Computed values

IrSbP [P21/c], +1.6% biaxial strain in the (001) plane by GGA-PBEsol => computed band gap Eg 0.85 eV
CuRuTaMg [P4_222] by r²SCAN => electronic density of states near the Fermi level (within about 0.4 eV) 0.563 states/eV per atom, relative energy vs. F-43m ordering -40.43 meV atom⁻¹
CuAu3Mn [C2/c] by PBEsol+DMFT => computed band gap Eg 0.00 eV
HgAg2SiSe2Te2 [Pm], uniaxially strained by -3.6% along [001], zero transverse strain by GGA-PBEsol => total energy per atom referenced to zero strain 8.308 meV atom⁻¹, σ (uniaxial, tension positive) -2.453 GPa
TiZr2S2Se4 [P3m1] by r2SCAN+rVV10 => formation enthalpy -1.55 eV atom⁻¹
LaP2 [Fm-3m] by GGA-PBEsol => mean atomic volume 25.1 Å³ per atom; vs experimental value: LaP2 (Cc): volume 22.77 Å³/atom (diffraction)
CoZr2Si2 [C2/m] by GGA-PBEsol => mean atomic volume 15.6 Å³ per atom
Ag2Mn3Ir [Pm] by GGA-PBEsol => mean atomic volume 14.5 Å³ per atom
Ga3In5Se7S [P3m1], (0001)-plane biaxial strain: +2.4% by LDA => computed band gap Eg 0.17 eV
Al3Au2 [P-3m1] by optB86b-vdW => electronic density of states near the Fermi level (within about 0.2 eV) 0.284 states/eV per atom
Kr [P6_3/mmc], at a pressure of 1 GPa by DD-RSH-CAM => computed minimum direct energy gap 12.07 eV; vs experimental value: Kr (solid, Fm-3m) at ambient pressure: band gap 11.6 eV (single crystal)
Ca2MgRu2 [Immm] by PET-OMat-S (machine-learned potential) => formation enthalpy 0.04 eV atom⁻¹